First-principles data

## iron(II) metasilicate orthopyroxene
DFT-PBEsol results
remark: it relaxed far from the starting structure; in its own antiferromagnetic order
magnetic moment: 0.00 μB per atom

## gadolinium ferrite perovskite
r2SCAN+D4 results
remark: the highest of several in any direction; with HSE06's ε∞
LO phonon at Γ: 671 cm⁻¹

## magnesium monosulfide (F-43m)
rVV10 results
volume: 23.0 Å³ per atom
observed: MgS (Fm-3m): volume 17.61 Å³/atom (diffraction)

## CaB3O3(OH)5·4H2O (P21/c)
r2SCAN+rVV10 results
calculated band gap: 5.62 eV

## SnP2S6 (R3)
B3LYP results
remark: it relaxed far from the starting structure
formation energy: -0.28 eV per atom

## kesterite-type CZGeS
hybrid DFT (HSE06) results
calculated least direct gap: 2.00 eV
observed: band gap 2.25 eV (single crystal, spectroscopic ellipsometry at room temperature)

## chalcostibite CuSbS2 (Pnma)
hybrid DFT (HSE06) results
remark: without LO-TO splitting
highest zone-center phonon: 349 cm⁻¹
observed: CuSbS2 (chalcostibite, Pnma): highest zone-centre phonon 335 cm⁻¹ (film, Raman)

## pyromorphite (lead chloride phosphate)
r2SCAN0 results
formation energy: -2.06 eV per atom

## iron dibromide (P-3m1)
DFT (LDA) results
spin moment of Fe: 3.35 μB
observed: ordered moment 4.4 μB (hexagonal, for Fe, neutron diffraction)

## Ba4Ge3S9Cl2 (P63)
rVV10 results
calculated least direct gap: 2.21 eV
observed: band gap 2.91 eV (hexagonal)

## TbB4 (P4/mbm)
PBE+D3 results
bulk modulus: 188 GPa
observed: bulk modulus 176.1 GPa (powder, 295 K, diamond-cell XRD to 10 GPa)

## lithium metagermanate (Cmc21)
revPBE results
static dielectric constant: 7.3
observed: static permittivity 9.5